Simulation summary

ferroelectric lithium metatantalate, gap: HSE06, wavelength: 589, thickness: 500 / r²SCAN with independent particles and HSE06's gap / difference in optical absorption threshold between polarizations 0.12 eV / absorption coefficient at 589 nm 0.00 per μm / theoretical maximum solar cell efficiency for a film 500 nm thick 0.0 % / ion-clamped dielectric constant within the independent-particle approximation (IPA) 4.31 / Abbe number (ν_d) 31.8 [lab value: electronic permittivity 4.73 (single crystal, at 500 nm, in the basal plane, square of index near 500 nm, not long-wavelength limit)]
kagome-staircase nickel orthovanadate / r²SCAN+U / min ω_opt(Γ) 125 cm⁻¹
YSb₃Te₆ (space group #11) / HSE06 hybrid DFT / calculated smallest direct band-gap energy E_g,dir 0.79 eV / calculated E_gap with SO coupling 0.52 eV
Cs₃ErS₃ (space group #12) / HSE06 hybrid DFT (remark: 4f levels left out) / calculated smallest direct band-gap energy E_g,dir 3.45 eV / calculated E_gap with SO coupling 3.45 eV
Nb2SiTe4 (space group P-1) / r²SCAN+rVV10 / largest eigenvalue of κ_lat (r2SCAN, phonon BTE, T = 300 K) 18.59 W/(m K)
hexagonal niobium disilicide / r2SCAN meta-GGA / mean atomic volume 14.6 A^3/atom [lab value: volume 14.60 Å³/atom (diffraction)]
In₂Te₂Se (space group #9), bands: hse06, direction: fastest, kelvin: 300, field: 100, length: 50, height: 0.79 / ensemble Monte Carlo (on r²SCAN's valleys corrected by HSE06, with an input set by hand) (remark: with an input chosen by hand) / electron ⟨v⟩ over the first 50 nm travelled at F = 100 kV/cm 2.90 10⁷ cm/s / electron mobility parallel to the electric field (Monte Carlo) 610 cm2/V·s
BaTi2Nb2O6 (space group P4/mmm) / r2SCAN meta-GGA / magnetic moment 0.00 μB/atom